Calculated properties

formula	symmetry	system	theory	remark	result	measured
NaAlP2Se3S3	P1	-	mTASK	-	calculated smallest direct gap 3.806 eV	-
SnNa₂TeO₆	R-3	-	DFT-HSE06	-	calculated smallest direct gap 2.852 eV	-
YNbO₄ (yttrium niobium oxide)	P2/c	+2.4% uniaxial strain along [100]	SOGGA	-	calculated smallest direct gap 3.721 eV	unstrained YNbO4 (C2/c): optical gap 4.4 eV (luminescence excitation spectrum)
BaMgTe₂ (barium magnesium telluride)	R-3m	-	DFT-HSE06	-	calculated smallest direct gap 2.489 eV	-
Ag2PbO2	C2/c	+2.4% biaxial strain in the (010) plane	DFT (LDA)	-	calculated smallest direct gap 1.512 eV	-
BaCdF₄ (barium cadmium fluoride)	Cmc2₁	-	AM05	-	calculated smallest direct gap 4.287 eV	-
Sr2OTe	P4/nmm	on the lattice of Ba2OTe	GW (G0W0@HSE06)	-	calculated smallest direct gap 3.596 eV	-
HfPb₂O₆ (hafnium lead oxide)	P-31m	-	mBJ	-	calculated smallest direct gap 2.462 eV	-
BaP2O6	P-31m	-	DFT-HSE06	-	calculated smallest direct gap 7.048 eV	-
zinc-blende BeO	-	-	WC	-	calculated smallest direct gap 7.263 eV	BeO (wurtzite, P63mc): band gap 10.5 eV (approximate value)
Lu₃Si₂N₃O₄	I-4m2	-	DFT-PBEsol	-	calculated smallest direct gap 2.673 eV	-
LiTlTiF₆ (lithium thallium titanium fluoride)	P312	-	RS-DDH	-	calculated smallest direct gap 6.864 eV	-
NaBr₃ (sodium bromide)	P-1	-	GW (G0W0@PBE)	-	calculated smallest direct gap 4.213 eV	-
Ba₂LaNbO₆ (barium lanthanum niobium oxide)	C2/m	+2% uniaxial strain along [010], other dimensions held	DFT-HSE06	-	calculated smallest direct gap 4.606 eV	-
CaLaBiTe (calcium lanthanum bismuth telluride)	R3m	-	DFT-HSE06	-	calculated smallest direct gap 1.439 eV	-
Al₅As₃Sb₂	Imm2	-	DFT (LDA)	-	calculated smallest direct gap 0.685 eV	-
Si5C3	I-42m	+3% uniaxial strain along [001]	AM05	doubtful: the gap is so narrow that the bands may be crossed or inverted	calculated smallest direct gap 0.221 eV	-
CsLiMgTe₂ (cesium lithium magnesium telluride)	I-4m2	-	rSCAN	-	calculated smallest direct gap 3.013 eV	-
BiCd₃ClI₂	Pm	-	DFT-HSE06	-	calculated smallest direct gap 0.655 eV	-
Cs4BeSb2	R-3m	-	BEEF-vdW	-	calculated smallest direct gap 1.055 eV	-
Sr₂LaTaO₆ (strontium lanthanum tantalum oxide)	R-3	-	CAM-B3LYP	-	calculated smallest direct gap 8.580 eV; shear modulus (Hill average) 54.63 GPa; Young's modulus (Hill average) 143.9 GPa; elastic constant C11 238.1 GPa; elastic constant C12 109.5 GPa; elastic constant C13 74.97 GPa	-
MgCu₂SiSe₂Te₂	Fmm2	-	DFT-r2SCAN	-	calculated smallest direct gap 0.913 eV	-
MgO (magnesium oxide)	-	-	DFT-HSE06	-	calculated smallest direct gap 6.511 eV	band gap 7.8 eV (magnesia)
MgHg3O4	Cmcm	-	DD-RSH-CAM	-	calculated smallest direct gap 1.913 eV	-
Rb₂KInBr₄ (rubidium potassium indium bromide)	P2/m	-	DFT (LDA)	-	calculated smallest direct gap 2.996 eV	-
CsMgCl3	Pm-3m	on the lattice of CsCdCl3	DFT-PBEsol	-	calculated smallest direct gap 3.860 eV	unstrained CsMgCl3 (P63/mmc): band gap 8.5 eV
Hg₄PbSe₂Te₃	R3m	-	PBE0	-	calculated smallest direct gap 0.523 eV	-
SnSi₂Ge₃	Imm2	-	DFT-HSE06	-	calculated smallest direct gap 1.100 eV; hole mass (harmonic mean over directions) 0.128 m_e	-
I₂Br	C2	+3% uniaxial strain along [010], other dimensions held	HSE06+D3	doubtful: it relaxed to a cell whose proportions differ from the given one's by over 8%	calculated smallest direct gap 2.567 eV; energy relative to the unstrained cell 0.387 meV/atom; uniaxial stress, positive in tension 0.140 GPa	-
4H-ZnS	P63mc	-	DFT-HSE06	-	calculated smallest direct gap 3.318 eV	band gap 3.85 eV (4H)
Pb₂CdSnTe₄ (lead cadmium tin telluride)	R-3m	-	DFT-r2SCAN	-	calculated smallest direct gap 0.826 eV	-
Al₂In₂PAs₃	P-4m2	+1% biaxial strain in the (110) plane	rev-vdW-DF2	-	calculated smallest direct gap 0.506 eV	-